Calculated properties

We ran PET-OMat-S (machine-learned potential) on stannite-type Cu₂CoSnSe₄ and found that its volume per atom is 23.2 Å^3/atom. As measured, Cu2CoSnSe4 (I-42m) has a volume of 22.72 Å³/atom (diffraction).
We ran CHGNet 0.3.0 (machine-learned potential) on CdCoOS in P4/nmm and found that its volume per atom is 17.3 Å^3/atom.
When MgCd₅ZnTe₇ in R3m (uniaxial strain ε = +2% along [11-20]) is calculated with GGA-PBEsol, the volume per atom is 33.4 Å^3/atom.
We ran r²SCAN on Rh10SnGe5 in Pm and found that its volume per atom is 14.4 Å^3/atom.
When thiourea (CH₄N₂S) in Pnma (at a pressure of 2 GPa) is calculated with HSE06+D3, the volume per atom is 9.5 Å^3/atom. Experiment gives CH4N2S (Pnma) at ambient pressure a volume of 11.27 Å³/atom (diffraction).
When CH₄N₂Se in P4/nmm is calculated with rev-vdW-DF2, the volume per atom is 12.0 Å^3/atom.
We ran r²SCAN-L on TiCoPtAl in F-43m and found that its volume per atom is 14.0 Å^3/atom.
We ran GGA-PBEsol on Zr2Co3NiSi4 in C222 and found that its volume per atom is 13.2 Å^3/atom.
When Sr₃FeBi₂O₉ in P-3m1 is calculated with GGA-PBEsol, the volume per atom is 14.1 Å^3/atom.
When HfWTi2Si4 in Pmm2 is calculated with HISS, the volume per atom is 15.2 Å^3/atom.
When Ir₃Co₄Rh in P4mm is calculated with r²SCAN (remark: doubtful), the volume per atom is 12.6 Å^3/atom.
When BaCu2O2 in I41/amd is calculated with MACE-MPA-0 (machine-learned potential), the volume per atom is 16.9 Å^3/atom. Measurements on BaCu2O2 (I41/amd) find a volume of 16.48 Å³/atom (diffraction).
We ran r²SCAN+rVV10 on Ti3NO2 in P-3m1 and found that its volume per atom is 9.7 Å^3/atom.
When tetragonal InTe in I4/mcm (uniaxial strain ε = +2.4% along [001]) is calculated with PET-OMat-S (machine-learned potential), the volume per atom is 34.1 Å^3/atom. Experimentally, unstrained InTe (Fm-3m) has a volume of 29.22 Å³/atom (diffraction).
We ran PET-MAD-S 1.6 (machine-learned potential) on ZrTaGaC in P-3m1 and found that its volume per atom is 15.5 Å^3/atom.
We ran GGA-PBEsol on Ti₂Ta₂Nb₂C₃ in C2/m ((001) plane strained biaxially by +1.5%) and found that its volume per atom is 13.6 Å^3/atom.
When In₅AlP₃Sb₃ in Amm2 (uniaxial strain ε = +0.8% along [010]) is calculated with r²SCAN, the volume per atom is 24.4 Å^3/atom.
When NbIrSi in Pnma is calculated with HSE06, the volume per atom is 14.6 Å^3/atom. In the lab, it shows a volume of 14.76 Å³/atom (diffraction).
When Ba₂Li₄Sn₂SeS₅Te₂ in Cm is calculated with PET-OMat-S+D3(BJ) (machine-learned potential), the volume per atom is 25.8 Å^3/atom.
We ran r²SCAN on Y₅C in R-3m (uniaxial strain ε = +2.4% along [1-100]) and found that its volume per atom is 28.7 Å^3/atom.
When PbCd4Se2Te3 in I-4m2 is calculated with r²SCAN, the volume per atom is 34.8 Å^3/atom.
We ran r²SCAN+rVV10 on ScGe₂BiSe₅ in R3m and found that its volume per atom is 25.4 Å^3/atom.
We ran rSCAN on MgSb₂O₆ in P-31m and found that its volume per atom is 11.5 Å^3/atom. Measurements on MgSb2O6 (P42/mnm) find a volume of 10.97 Å³/atom (diffraction).
When Pd₂PtCu₅ in Cmmm is calculated with r²SCAN, the volume per atom is 13.0 Å^3/atom.
We ran r²SCAN on Ba₆Cr₃O₁₄ in P3 and found that its volume per atom is 17.1 Å^3/atom.
We ran r²SCAN on TiTa₂VC₄ in R3m and found that its volume per atom is 10.4 Å^3/atom.
When Zr₃TiC₂Sn₂ in P3m1 is calculated with optB88-vdW, the volume per atom is 17.4 Å^3/atom.
We ran r²SCAN on La₂P in I4/mmm ((001) plane strained biaxially by -0.75%) and found that its volume per atom is 27.1 Å^3/atom.
We ran r²SCAN on In₃Y₄BN₈ in P3m1 and found that its volume per atom is 16.0 Å^3/atom.
When Ni₃ZnAg₂Cu₉ in Cm is calculated with r²SCAN, the volume per atom is 12.2 Å^3/atom.
We ran GGA-PBEsol on MnTeS₂ in R-3m and found that its volume per atom is 19.0 Å^3/atom.
When Zr2CoNi3Ge3 in Amm2 is calculated with r²SCAN, the volume per atom is 14.2 Å^3/atom.